Calculated properties

rSCAN run on CrCo₃ (Pm3̄m) finished: electronic density of states near the Fermi level (within about 0.2 eV) = 1.392 states/eV per atom, mean carrier speed at the Fermi energy = 2.154 10⁵ m/s
optPBE-vdW run on AgInSn (Ima2) finished: calculated energy gap = 0.00 eV
PET-OMat-S (machine-learned potential) run on Na₂ThAs₂ (P3̄m1), +2.4% biaxial strain in the (11-20) plane finished: strain energy = 7.275 meV per atom, average of the two in-plane principal stresses (tension taken as positive) = 1.718 GPa
SevenNet-l3i5 (machine-learned potential) run on NbFeIrNi (P2/m) finished: mean atomic volume = 13.6 Å3/atom
SevenNet-0 (machine-learned potential) run on Sc₆SiGeC₂ (Fm3̄m) finished: B_0 = 99 GPa
r2SCAN run on K₂TiH₆ (P6̄2m), on the lattice of K2HfH6 finished: calculated minimum direct band gap = 3.197 eV
PBEsol run on PdNi2Sn4 (R-3m), at 8 GPa (remark: without LO-TO splitting) finished: highest Γ-point phonon frequency = 249 cm⁻¹
PBEsol run on Ge5SSe4 (C2/m) finished: lowest zone-center optical phonon frequency (negative if imaginary) = -80.18 cm⁻¹
r2SCAN run on BaHOCl (P6₃mc) finished: ρ = 3.574 g/cm3, ⟨d_NN⟩ = 1.898 Å, a-axis lattice constant = 4.450 Å, lattice parameter c = 10.28 Å, average distance from the Cl site to its 13 nearest neighbors = 3.360 Å
mBEEF run on KCoTe₂ (R3m) (remark: doubtful) finished: directionally averaged hole effective mass (harmonic mean) = 0.429 m0
optB88-vdW run on L10 CoPt (P4/mmm), +1% uniaxial strain along [001] finished: mean atomic volume = 13.5 Å3/atom [measured: unstrained CoPt (P4/mmm): volume = 13.34 Å³/atom (diffraction)]
r2SCAN run on Nb₂CuCS₂ (P3m1), at 5 GPa (remark: without LO-TO splitting) finished: highest Γ-point phonon frequency = 639 cm⁻¹
r2SCAN run on Sr₂SeF₂ (I4/mmm) (remark: doubtful) finished: directionally averaged hole effective mass (harmonic mean) = 0.887 m0
PBEsol run on CN (Pnnm), -1% uniaxial strain along [010] (remark: without LO-TO splitting) finished: highest Γ-point phonon frequency = 1333 cm⁻¹ [measured: unstrained CN (Pbca): highest zone-centre phonon = 2340 cm⁻¹ (20 K, Raman spectroscopy)]
PET-OMAD-S (machine-learned potential) run on RhSi₂ (Fm3̄m) finished: B_0 = 165 GPa
HSE06 run on CsRb2Au3Bi2 (R-3m) (remark: doubtful: it includes the strain energy of another functional's geometry) finished: E_form = -0.42 eV per atom
MACE-MPA-0 (machine-learned potential) run on Li3Nb3Fe2OsSn3 (Imm2) finished: G_VRH = 77.59 GPa, E_VRH = 200.9 GPa, largest normal-mode wavenumber at the simulation cell's Brillouin-zone center = 473.4 cm⁻¹, formation energy referenced to the F4̄3m phases of LiNbFeSn and LiNbOsSn = 2.364 meV per atom, ν (Hill average) = 0.294, longitudinal sound velocity v_l (polycrystalline) = 5.457 km/s
PET-OMat-S (machine-learned potential) run on BaPt₄Zn (F4̄3m) finished: mean atomic volume = 19.7 Å3/atom
PBEsol run on ordered Sn₀.₃₇₅Ge₀.₆₂₅ (P4̄m2), +1.5% biaxial strain in the (110) plane, other dimensions held finished: electronic density of states near the Fermi level (within about 0.2 eV) = 0.080 states/eV per atom, strain energy = 4.694 meV per atom, average of the two in-plane principal stresses (tension taken as positive) = 1.764 GPa
r2SCAN run on Cs₂SrMnI₂Br₄ (I4/mmm) (remark: without LO-TO splitting) finished: highest Γ-point phonon frequency = 163 cm⁻¹
PBEsol run on ZrV3Ru4 (P4/mmm) finished: mean atomic volume = 14.1 Å3/atom
PBEsol run on CsK₂AsO₄ (I4̄2m) finished: effective mass of electrons = 0.43 m0
AM05 run on NiW₃B₄ (Cm) finished: electronic density of states near the Fermi level (within about 0.2 eV) = 0.376 states/eV per atom
PBEsol run on KLiMgSe₂ (I4̄m2) finished: elastic constant C13 = 10.88 GPa, elastic constant C33 = 40.87 GPa, elastic constant C44 = 4.94 GPa, ν (Hill average) = 0.296, longitudinal sound velocity v_l (polycrystalline) = 3.558 km/s, transverse wave speed c_T in a polycrystalline solid = 1.917 km/s